Q: What does r2SCAN give for M'-LuTaO4 [P2/c] (+0.75% biaxial strain in the (010) plane)?
A: The absorption edge at α = 10 μm⁻¹ is 5.053 eV, the reflectance R at λ = 589 nm is 14.08 %, the refractive index n (λ = 589 nm) is 2.201, the k at 589 nm is 0.000, the refractive index n (λ = 193 nm) is 2.474 and the k at 193 nm is 0.960.

Task: estimate the r²SCAN+rVV10 result for Ti12CO3N2 [Cmm2] (at 10 GPa).
Answer: volume per atom 11.8 A^3/atom

Q: What does r2SCAN give for CaSiF6 [R-3] (-2% uniaxial strain along [0001])?
A: The calculated direct gap Eg,dir is 8.824 eV.

Task: estimate the r2SCAN result for Au3Cu2 [R-3m] (on the lattice of Pd3Cu2).
Answer: elastic constant C33 370.7 GPa, elastic constant C44 36.19 GPa, Poisson's ratio (Hill) 0.408, longitudinal wave velocity of the polycrystalline aggregate 4.529 km s⁻¹, transverse acoustic velocity vT in polycrystalline form 1.785 km s⁻¹ and elastic-constant Debye temperature TD 251.7 K

Task: estimate the r2SCAN result for Y3GaSe2 [Immm] (at 1.5 GPa).
Answer: volume per atom 24.2 A^3/atom

Q: What does MACE-MPA-0 (machine-learned potential) give for Nb3WMo3 [Fmm2]?
A: The bulk modulus B is 266 GPa.

Q: What does r2SCAN give for Hg2Be2SeTe3 [P3m1] (+1.6% biaxial strain in the (10-10) plane)?
A: The volume per atom is 27.9 A^3/atom.

Task: estimate the PET-OMat-S (machine-learned potential) result for PtCu [C2] (-2.4% biaxial strain in the (100) plane).
Answer: energy difference ΔE with respect to the unstrained lattice 17.83 meV per atom and mean biaxial stress (tension positive) -9.142 GPa

Task: estimate the PET-OMat-S (machine-learned potential) result for VPt2Ge [I4/mmm] (remark: not the ground state; without LO-TO splitting).
Answer: highest Γ-point phonon frequency 220 cm-1

Task: estimate the HSE06 result for Ag2CuAl2 [I4mm].
Answer: calculated band gap 0.00 eV

Task: estimate the DD-r²SCANH result for SiF4 [C2/c] (+1% biaxial strain in the (001) plane).
Answer: calculated direct gap Eg,dir 15.51 eV

Q: What does HSE06 give for Ag3GeF7 [R3m] (on the lattice of Ag3TiF7)?
A: The absorption edge at α = 10 μm⁻¹ is 4.434 eV, the reflectance R at λ = 589 nm is 6.510 %, the refractive index n (λ = 589 nm) is 1.685, the k at 589 nm is 0.000, the refractive index n (λ = 193 nm) is 1.634 and the k at 193 nm is 0.454.

Task: estimate the HSE06+D3 result for SbAlCl6 [C2/m] (-1% biaxial strain in the (010) plane).
Answer: calculated direct gap Eg,dir 4.603 eV, energy difference ΔE with respect to the unstrained lattice 0.216 meV per atom and mean biaxial stress (tension positive) -0.066 GPa

Q: What does PBEsol+D3(BJ) give for CdSr2O3 [C2/c] (remark: doubtful: it includes the strain energy of another functional's geometry)?
A: The E_f is -2.45 eV atom⁻¹.

Q: What does evGW@r²SCAN give for ordered In0.5Ga0.5Cl3 [C2]?
A: The calculated band gap is 7.09 eV.

Task: estimate the PBEsol result for Li [I4/mmm] (remark: doubtful).
Answer: volume per atom 20.0 A^3/atom
In the lab, Li (Im-3m) shows a volume of 21.63 Å³/atom (293 K, diffraction).

Q: What does LDA give for Nb4Cr2IrRh [P4/mmm]?
A: The density of electronic states g(E) within roughly 0.2 eV on either side of the Fermi level is 0.719 states/eV per atom.

Q: What does LDA give for FeSiAl [I4mm]?
A: The density of electronic states g(E) within roughly 0.2 eV on either side of the Fermi level is 0.574 states/eV per atom, the Fermi-surface average of vF is 2.330 10⁵ m/s, the spin polarization around the Fermi energy is -39.44 %, the largest single-site spin moment (m_max) is 0.719 μ_B, the magnetocrystalline anisotropy energy (MAE, easy axis positive) is -0.028 meV per atom and the magneto-crystalline anisotropy energy (MAE) per volume (positive values favour an easy axis) is -0.379 MJ/m³.

Task: estimate the MACE-MPA-0 (machine-learned potential) result for Pt2VTeSe5 [Cm] (remark: without LO-TO splitting).
Answer: highest Γ-point phonon frequency 194 cm-1

Q: What does r2SCAN give for Co2PtCu [P4mm]?
A: The density of electronic states g(E) within roughly 0.2 eV on either side of the Fermi level is 0.582 states/eV per atom, the Fermi-surface average of vF is 4.748 10⁵ m/s, the spin polarization around the Fermi energy is -50.68 %, the largest single-site spin moment (m_max) is 2.078 μ_B and the orbital magnetic moment of the most magnetic element is 0.081 μ_B.

Q: What does HSE06 give for ordered Sc0.625Ga0.375N [C222]?
A: The calculated band gap is 2.23 eV.

Q: What does LDA give for WNi2Si2 [I4/mmm] (remark: doubtful: it includes the strain energy of another functional's geometry)?
A: The E_f is -0.29 eV atom⁻¹.

Task: estimate the rVV10 result for TiSHI [R3m].
Answer: bulk modulus B 47 GPa

Task: estimate the r²SCAN+D3(BJ) result for beta-GaS [P63/mmc] (+0.75% uniaxial strain along [11-20]).
Answer: hole effective mass mh* harmonically averaged over directions 0.476 m_e, energy difference ΔE with respect to the unstrained lattice 0.388 meV per atom and uniaxial tensile stress (negative in compression) 0.874 GPa